Calculated properties

Q: What does MS2 give for CaC2-III in C2/m?
A: The calculated energy gap is 2.73 eV.

Q: What does PBEsol give for sphalerite ZnSe (-1.5% uniaxial deformation along [111])?
A: The E_strain is 1.677 meV per atom and the uniaxial normal stress (compression negative) is -1.490 GPa.

Q: What does G0W0+BSE give for SnSr4Si2GeO12 in P1, triclinic?
A: The real part of the complex refractive index at 589 nm with excitonic effects is 1.748.

Q: What does r2SCAN+SOC give for SnGe4C7 in P3m1, trigonal?
A: The cell volume per atom is 11.7 Å³ per atom.

Task: estimate the PET-OMat-S (machine-learned potential) result for Sn2Ga4PtPdCa2 in Amm2, orthorhombic.
Answer: E_form -0.58 eV/atom

Q: What does HSE06 give for SrBaS2O8 in R-3, rhombohedral?
A: The calculated energy gap is 7.79 eV.

Measurements on PdK2C2 (P-3m1) find a = 5.109 Å (295 K, synchrotron powder diffraction).
Task: estimate the HSE06 result for PdK2C2 in P-3m1, trigonal.
Answer: lattice parameter along the a axis 5.157 angstrom, lattice parameter c 5.274 angstrom, volumetric mass density 2.852 g/cm3 and average distance from each atom to its closest neighbor 2.114 angstrom

Task: estimate the r2SCAN+rVV10+SOC result for TiGeO4 in I4_1/a, tetragonal.
Answer: cell volume per atom 9.4 Å³ per atom

In the lab, ZnTe (F-43m) shows a band gap of 2.26 eV (298 K).
Task: estimate the LDA result for cubic ZnTe.
Answer: calculated energy gap 0.99 eV

Q: What does PBEsol give for CuAg3 in Pmm2, orthorhombic?
A: The Poisson's ratio (Voigt–Reuss–Hill average) is 0.375, the longitudinal wave velocity of the polycrystalline aggregate is 4.072 km/s, the shear sound speed (polycrystalline) is 1.822 km/s and the ΘD (elastic) is 245.6 K.

Q: What does HSE06 give for In2LuKBr6 in R3, rhombohedral?
A: The ΘD (elastic) is 90.03 K.

Q: What does r²SCAN give for Bi2SnHg in I-42d, tetragonal?
A: The E_form is 0.11 eV/atom.

Task: estimate the PBEsol result for AlIn4As4Sb in R3m, rhombohedral.
Answer: E_form -0.18 eV/atom

Task: estimate the rVV10 result for Mo3S3Se2Te in Cm, monoclinic.
Answer: compression modulus 50 GPa

Task: estimate the CHGNet 0.3.0 (machine-learned potential) result for AlOsO4 in P2_1/c, monoclinic.
Answer: polycrystalline shear modulus in the Voigt-Reuss-Hill approximation 63.32 GPa, Hill-averaged Young's modulus 170.1 GPa, Poisson's ratio (Voigt–Reuss–Hill average) 0.343, longitudinal wave velocity of the polycrystalline aggregate 5.892 km/s, shear sound speed (polycrystalline) 2.882 km/s and ΘD (elastic) 444.2 K

Q: What does r2SCANh give for Al3InN3P in Pm, monoclinic ((001) biaxial strain, ε∥ = -2.25%, ε⊥ = 0)?
A: The calculated energy gap is 0.82 eV.

Q: What does HSE06 give for V5Zn in Cmmm (remark: doubtful: it includes the strain energy of another functional's geometry)?
A: The E_form is -0.01 eV/atom.

Q: What does r²SCAN give for BeNaRb2F6 in Fm-3m, cubic?
A: The E_form is -2.76 eV/atom.

Q: What does SOGGA11 give for AuNb4 in I4/m, tetragonal?
A: The calculated energy gap is 0.00 eV.

Task: estimate the B3LYP+SOC result for Ag2CdSiSe4 in I-42m.
Answer: compression modulus 45 GPa

Q: What does HSE06 give for CoGe in Pnma, orthorhombic (-2% (010) biaxial strain)?
A: The mean density of states in a window of roughly ±0.2 eV centred on EF is 0.516 states/eV per atom, the E_strain is 8.878 meV per atom and the direction-averaged in-plane stress σip (positive for tension) is -3.628 GPa.

Q: What does TASK give for InPdZrLi in F-43m, cubic?
A: The calculated energy gap is 0.86 eV.

Task: estimate the PBEsol result for Zn2AlSrSi2 in P-3m1, trigonal (using the SrMgZn2Si2 cell parameters).
Answer: mean density of states in a window of roughly ±0.2 eV centred on EF 0.288 states/eV per atom, directionally averaged bare plasma frequency 5.948 eV, in-plane Drude plasma frequency 7.073 eV, c-axis Drude plasma frequency 2.468 eV, mean ρ0 × λ over crystal directions 15.53 10⁻¹⁶ Ω m² and basal-plane resistivity scaling figure of merit (ρ0λ) 11.43 10⁻¹⁶ Ω m²

Task: estimate the M06-SX result for AlCuRu2 in P4/mmm, tetragonal.
Answer: mean density of states in a window of roughly ±0.2 eV centred on EF 0.368 states/eV per atom and average electron speed at the Fermi level 7.631 10⁵ m/s